Calculated properties

Mg₄O₇Zn₃ (space group I4/mmm), biaxially strained by -4.5% in the (001) plane | hybrid DFT (HSE06) | computed lowest direct band-gap energy E_dir: 4.679 eV
AuH₂Li (space group R3̄m), +1.5% uniaxial deformation along [0001] | mBEEF | energy relative to the unstrained structure: -0.172 meV atom⁻¹ | stress along the uniaxial loading direction (positive for tension): 1.072 GPa
BC8 silicon, ε = +3% along [001], all other strain components zero | DFT (PBEsol) | computed bandgap energy: 0.00 eV [expt.: unstrained Si (Ia-3): band gap 0.03 eV (far-infrared transmission)]
CuMo₂Ni₃Ti₆ (space group I4mm) | MS-B86bl (remark: doubtful: it includes the strain energy of another functional's geometry) | Ti₃MoCu₂–Ti₃MoNi₂ mixing energy (P4/mmm endmembers as reference): 3.504 meV atom⁻¹